Calculated properties

CaNb2Pt2 [I4/mmm] / LDA (VWN) / theoretical Eg 0.0 eV
NbV2C [Cmcm] / DFT (LDA) / N(E) within ~0.2 eV of EF 0.527 states/eV per atom
Pd4NbHf [Pmmm, orthorhombic] / r2SCAN+SOC / mean atomic volume 16 Å^3/atom
Al7P3Bi2Sb2 [R3m, rhombohedral] / r2SCAN+SOC (remark: doubtful: it includes the strain energy of another functional's geometry) / formation enthalpy -0.3 eV per atom
bcc K, biaxial ε∥ = -1%, (001) plane / r2SCAN+rVV10 / N(E) within ~0.2 eV of EF 0.699 states/eV per atom / average Fermi velocity 8.914 10⁵ m/s / strain energy per atom 0.193 meV per atom / avg. in-plane stress (+ = tension) -0.026 GPa
TlRbS [R3m, rhombohedral] / AM05 / theoretical direct gap Eg,dir 1.692 eV
Mg3BN3 [P4/mmm, tetragonal], [110] axis strained uniaxially by +2.4% / rSCAN / theoretical Eg 0.6 eV
Al5P3Se3 [Pmm2, orthorhombic] / DFT (r2SCAN) (remark: without LO-TO splitting) / top zone-centre optical mode 460 cm⁻¹
AlIr3Ti2 [P4/mmm, tetragonal] / DFT-PBEsol / crystal density 13.63 g/cc / nearest-neighbor distance averaged over all atoms 2.641 Å / length of lattice vector a 2.903 Å / cell parameter along the c axis 10.11 Å / ⟨dNN⟩ (Ir site, 8-fold coordination) 2.656 Å
SiGe [R-3m, rhombohedral], biaxial ε∥ = +3%, (11-20) plane / GFN1-xTB (tight binding) / mean atomic volume 24 Å^3/atom
defect chalcopyrite Al2CdS4 [I-4, tetragonal] / DFT-PBEsol (remark: without LO-TO splitting) / top zone-centre optical mode 444 cm⁻¹ [measured: highest zone-centre phonon 446.9 cm⁻¹ (single crystal, Raman scattering at room temperature)]
Pb3Sr2GeSb3As [Cm, monoclinic] / DFT-PBEsol / polycrystalline transverse sound velocity 1.786 km/s / elastic-constant Debye temperature TD 188.2 K
Mg3Y6AlIn2 [Immm] / HSEsol / mean atomic volume 25 Å^3/atom
Cd2Hg3Zn3S8 [P3m1] / Stillinger-Weber (force field) (remark: without LO-TO splitting) / top zone-centre optical mode 447 cm⁻¹
H2Pb2Se2BrCl [Cm, monoclinic] / MVS / orientationally averaged effective hole mass (harmonic average) 0.874 m0
InSbSeTe2 [C2/m, monoclinic], [010] axis strained uniaxially by +2% / optB88-vdW / strain energy per atom 1.953 meV per atom / σ (uniaxial, tension positive) 0.951 GPa
AlGa2In2As2Sb3 [Cm, monoclinic] / PBEsol+D3(BJ) (remark: doubtful: it includes the strain energy of another functional's geometry) / mixing enthalpy with respect to Cm Ga4AlAs2Sb3 and Cm In4AlAs2Sb3 1.603 meV per atom
ScY2CuN [P4/mmm, tetragonal] / DFT-PBEsol (remark: without LO-TO splitting) / top zone-centre optical mode 520 cm⁻¹
CdPbBr2I2 [C2/m, monoclinic] / MACE-MPA-0+D3(BJ) (machine-learned potential) (remark: without LO-TO splitting) / top zone-centre optical mode 129 cm⁻¹
HfMg4Ge3O12 [P-1, triclinic] / MACE-MPA-0 (machine-learned potential) / bulk modulus B 180 GPa
HfZnO3 [R-3, rhombohedral] / LAK / formation enthalpy -3.0 eV per atom
HfAsBi [P4/nmm, tetragonal] / PET-MAD-S 1.6 (machine-learned potential) / single-crystal elastic constant C44 0.32 GPa / ν_VRH 0.425
InZn2AgSe4 [I-42m, tetragonal] / DFT (r2SCAN) / formation enthalpy -0.7 eV per atom
MgCs2SiS4 [I-42m, tetragonal] / r2SCAN+D3(BJ)-ATM+SOC / formation enthalpy -1.4 eV per atom